Calculated properties

Measurements on SiC (P63mc) find a volume of 10.36 Å³/atom (6-layer polytype, diffraction).
Task: estimate the PBE+D3(BJ) result for 6H-SiC (P63mc, no. 186) (started as P63mc (form 2)).
Answer: average volume per atom 10.3 Å3/atom

Task: estimate the r²SCAN result for trigonal WSiC2 (P3m1, no. 156).
Answer: density of states within about 0.2 eV of the Fermi energy 0.366 states/eV per atom, Hill shear modulus 95.28 GPa, E_Hill 253.1 GPa, elastic constant C11 417.3 GPa, elastic constant C12 141.7 GPa and elastic constant C13 141.2 GPa

Task: estimate the GGA-PBE result for a sheet of HfSnSeS3.
Answer: electron affinity 6.18 eV

Q: What does MACE-MPA-0+D3(BJ) (machine-learned potential) give for tetragonal YGaN2 (P-4m2, no. 115) (remark: without LO-TO splitting)?
A: The highest-frequency Γ mode without LO–TO splitting is 576 cm^-1.

Q: What does GGA-PBE give for monoclinic CoNi3Si4 (Pm, no. 6) (+3% shear strain between [100] and [010])?
A: The mean distance to the closest neighbouring atom is 2.278 angstrom, the min. Co–1NN distance is 2.265 angstrom and the maximum first-shell bond length around cobalt is 2.386 angstrom.

Task: estimate the GGA-PBEsol result for tetragonal HfZrNbN3 (I4mm, no. 107) (+2% biaxial strain in the (001) plane).
Answer: lattice parameter along the a axis 3.225 angstrom, length of lattice vector c 13.39 angstrom, density 9.652 g/cm³, mean distance to the closest neighbouring atom 2.204 angstrom, min. Zr–1NN distance 2.182 angstrom and maximum first-shell bond length around zirconium 2.312 angstrom

Q: What does GGA-PBEsol give for an ultrathin sheet of Ge2SSe (-1.2% biaxial strain in its plane)?
A: The mean distance to the closest neighbouring atom is 2.445 angstrom, the height difference Δz between the highest and lowest atoms is 2.499 angstrom, the min. Ge–1NN distance is 2.369 angstrom and the maximum first-shell bond length around germanium is 2.914 angstrom.

Q: What does SevenNet-l3i5+D3(BJ) (machine-learned potential) give for orthorhombic GaAlB2N4 (Amm2, no. 38) (remark: without LO-TO splitting)?
A: The highest-frequency Γ mode without LO–TO splitting is 917 cm^-1.

Q: What does PBE+U give for orthorhombic EuNdTbO4 (Pnma, no. 62)?
A: The average volume per atom is 15.5 Å3/atom.

Task: estimate the GGA-PBE result for trigonal YAlN2 (P3m1, no. 156) (remark: without LO-TO splitting).
Answer: highest-frequency Γ mode without LO–TO splitting 692 cm^-1

Q: What does RPBE give for Cd2SeTe (R3m)?
A: The average volume per atom is 34.1 Å3/atom.

Task: estimate the GGA-PBE result for α-Ti (P63/mmc) (-2.4% biaxial strain in the (10-10) plane, other dimensions held).
Answer: density of states within about 0.2 eV of the Fermi energy 0.991 states/eV per atom and average electron speed at the Fermi level 2.731 10⁵ m/s

Q: What does r²SCAN give for monoclinic SnWO5 (Pm, no. 6) (+2.4% uniaxial strain along [001]) (remark: doubtful)?
A: The electron effective mass m* is 0.43 m_e.

Experimentally, (NaPO3)3 (Pnma) has a formation enthalpy of -878.6 kcal/mol (298 K).
Q: What does GGA-PBEsol give for rhombohedral NaPO3 (R-3c, no. 167)?
A: The ΔHf is -1.67 eV atom⁻¹.

Q: What does r²SCAN give for NbVO5 (Cm) (-3.6% biaxial strain in the (001) plane)?
A: The lattice parameter along the a axis is 11.84 angstrom, the unit-cell parameter b is 3.570 angstrom, the length of lattice vector c is 4.277 angstrom, the density is 4.115 g/cm³, the mean distance to the closest neighbouring atom is 1.738 angstrom and the min. O–1NN distance is 1.577 angstrom.

Experimentally, KO3Cl (P21/m) has a volume of 17.05 Å³/atom (diffraction).
Task: estimate the PET-MAD-S 1.6 (machine-learned potential) result for rhombohedral KO3Cl (R3m, no. 160) (remark: doubtful: it relaxed to a cell whose proportions differ from the given one's by over 8%).
Answer: average volume per atom 16.3 Å3/atom

Task: estimate the GGA-PBEsol result for monoclinic Na3In2CoO6 (C2/m, no. 12) (remark: doubtful).
Answer: electron effective mass m* 4.03 m_e

Q: What does GGA-PBE give for orthorhombic Ti2SiGe (Pmmm, no. 47) (+3% biaxial strain in the (001) plane)?
A: The lattice parameter along the a axis is 3.771 angstrom, the unit-cell parameter b is 3.902 angstrom, the length of lattice vector c is 4.237 angstrom, the density is 5.232 g/cm³, the mean distance to the closest neighbouring atom is 2.713 angstrom and the min. Si–1NN distance is 2.713 angstrom.

Task: estimate the r²SCAN result for orthorhombic Sn2S3Se (Imm2, no. 44) (-2.4% uniaxial strain along [100]).
Answer: E_strain 3.829 meV atom⁻¹ and uniaxial normal stress (compression negative) -2.087 GPa

As measured, InAs (F-43m) has a shear modulus of 28 GPa and a Young's modulus of 74 GPa.
Task: estimate the r2SCAN+rVV10 result for wurtzite InAs (P63mc).
Answer: Hill shear modulus 28.11 GPa, E_Hill 72.90 GPa, elastic constant C11 101.0 GPa, elastic constant C12 44.72 GPa and elastic constant C13 32.20 GPa

Task: estimate the PET-OMAD-S (machine-learned potential) result for Te-I (+1.5% uniaxial strain along [1-100]).
Answer: minimum optical phonon frequency ω_min at the Γ point (imaginary modes negative) 70.03 cm^-1

Task: estimate the PET-MAD-S 1.6+D3(BJ) (machine-learned potential) result for rhombohedral InAlSb2 (R3m, no. 160).
Answer: average volume per atom 31.6 Å3/atom

Q: What does GGA-PBE give for an ultrathin sheet of Tl2O (-3% biaxial strain in its plane)?
A: The electron affinity is 3.90 eV.

Task: estimate the GGA-PBE result for trigonal CrMoN2 (P-3m1, no. 164).
Answer: calculated energy band gap 0.00 eV

Task: estimate the LDA (VWN) result for B2 CoAl (Pm-3m).
Answer: density of states within about 0.2 eV of the Fermi energy 0.412 states/eV per atom and average electron speed at the Fermi level 2.975 10⁵ m/s

Measurements on FeSi (phase not stated) find a saturation moment per atom of 0.1 μB (5 K, disordered alloy, per Fe atom, magnetisation measurements).
Q: What does LDA give for FeSi (P63/mmc) (started as NiAs type) (remark: doubtful)?
A: The magnetic moment per atom is 0.04 μ_B/atom.

Task: estimate the rev-vdW-DF2 result for orthorhombic W3MoSe8 (Pmm2, no. 25) (+3% biaxial strain in the (010) plane).
Answer: lattice parameter along the a axis 3.402 angstrom, unit-cell parameter b 12.90 angstrom, length of lattice vector c 5.893 angstrom, density 8.215 g/cm³, mean distance to the closest neighbouring atom 2.563 angstrom and min. Se–1NN distance 2.558 angstrom

Task: estimate the GGA-PBEsol result for tetragonal K2ZrWO6 (P4/mmm, no. 123).
Answer: average volume per atom 13.2 Å3/atom

Q: What does GGA-PBE give for monoclinic PtAg3 (P2/m, no. 10) (on the lattice of PtCu3)?
A: The density of states within about 0.2 eV of the Fermi energy is 0.281 states/eV per atom and the average electron speed at the Fermi level is 9.020 10⁵ m/s.

Q: What does PET-OMat-S (machine-learned potential) give for trigonal Nb3W2Mo (P3m1, no. 156) (+1.6% uniaxial strain along [11-20], other dimensions held)?
A: The E_strain is 3.932 meV atom⁻¹ and the uniaxial normal stress (compression negative) is 4.524 GPa.

Q: What does GGA-PBE give for orthorhombic AuAg9In2 (Cmmm, no. 65) (+2.25% shear strain between [001] and [010])?
A: The calculated energy band gap is 0.00 eV.

Task: estimate the PET-OMAD-S (machine-learned potential) result for orthorhombic Ba2CaHf3O9 (Amm2, no. 38) (+2.4% uniaxial strain along [100], other dimensions held).
Answer: E_strain 7.535 meV atom⁻¹ and uniaxial normal stress (compression negative) 6.904 GPa